Compound; Symmetry; System; Theory; Remark; Highest optical phonon frequency at Γ [cm-1]; observed
SbPTeSe2; Cm; -; r2SCAN+D3(BJ); without LO-TO splitting; 349; -
Zr2NiSn; P2_1/m; -; HSE06; without LO-TO splitting; 220; -
BeHgGeTe4; I-4; -; HSE06; without LO-TO splitting; 453; -
BaAlAs2O8; P-3m1; on the lattice of BaAlP2O8; MACE-MPA-0 (machine-learned potential); without LO-TO splitting; 972; -
CaAl2GaSi; I4mm; on the lattice of BaAl2GaSi; HSE06; without LO-TO splitting; 319; -
HfTaNb2Ge2; I4mm; -; PET-MAD-S 1.6 (machine-learned potential); without LO-TO splitting; 287; -
Ca3S2Se; P-3m1; -1.2% biaxial strain in the (10-10) plane; PBEsol; without LO-TO splitting; 310; -
SC16 gallium arsenide; Pa-3; +2% uniaxial strain along [001]; PBEsol; without LO-TO splitting; 245; unstrained GaAs (F-43m): highest zone-centre phonon = 269 cm⁻¹ (far-infrared ellipsometry)
MgCd3F8; Immm; -; r2SCAN; without LO-TO splitting; 489; -
LiIn2SbTe2; I-4m2; -0.75% biaxial strain in the (110) plane; PBEsol; without LO-TO splitting; 343; -
Ti2ZnN; P6_3/mmc; -; MACE-MPA-0 (machine-learned potential); without LO-TO splitting; 488; -
SrCa2Si; P4/mmm; -; LDA; without LO-TO splitting; 227; -
Zn4SeS2Te; Cm; +2.4% uniaxial strain along [100]; r2SCAN; without LO-TO splitting; 290; -
GeBiTe3; R-3; on the lattice of SiBiTe3; r2SCAN+D3(BJ); without LO-TO splitting; 289; -
Sc3ZnO; P6_3/m; -; PBEsol; without LO-TO splitting; 594; -
D022 vanadium trialuminide; -; +4.5% shear strain between [100] and [001]; HSE06; without LO-TO splitting; 402; -
Y2ZnFe3; R-3m; -; PET-OMat-S (machine-learned potential); without LO-TO splitting; 228; -
ScGaAl2N4; P2/m; -; PBEsol; without LO-TO splitting; 715; -
ZnCd3Se2Te2; Amm2; -; r2SCAN; without LO-TO splitting; 175; -
AuPd2Sn2Sb; R-3m; -; PET-OMAD-S (machine-learned potential); without LO-TO splitting; 164; -
wolframite-type gallium tantalate; -; -; PBEsol; without LO-TO splitting; 821; -
ZrAu3; P6_3/mmc; -; EAM (force field); without LO-TO splitting; 146; -
Nb3Rh; Fm-3m; -; r2SCAN; without LO-TO splitting; 227; -
CuBiHfS4; Imma; -; PET-OMat-S (machine-learned potential); without LO-TO splitting; 329; -
Ca2In2S5; P-3m1; -; LDA; without LO-TO splitting; 417; -
W8Hg; I4/mmm; -; r2SCAN; without LO-TO splitting; 217; -
Zr4RhIn; P4/mmm; -; r2SCAN; without LO-TO splitting; 221; -
cubic cesium silver indium chloride; -; -; PBEsol; without LO-TO splitting; 276; highest zone-centre phonon = 298 cm⁻¹ (powder, Raman spectroscopy)
LaCo2Ag; P4/mmm; -; r2SCAN; without LO-TO splitting; 194; -
TaWMo4; Cmmm; -3% biaxial strain in the (010) plane, other dimensions held; PET-OMat-S (machine-learned potential); without LO-TO splitting; 290; -
Ga4AsSb3; P3m1; on the lattice of In4AsSb3; PBEsol; without LO-TO splitting; 191; -
Ir2SbAsSe2; P2_1; -1.5% uniaxial strain along [001]; r2SCAN; without LO-TO splitting; 266; -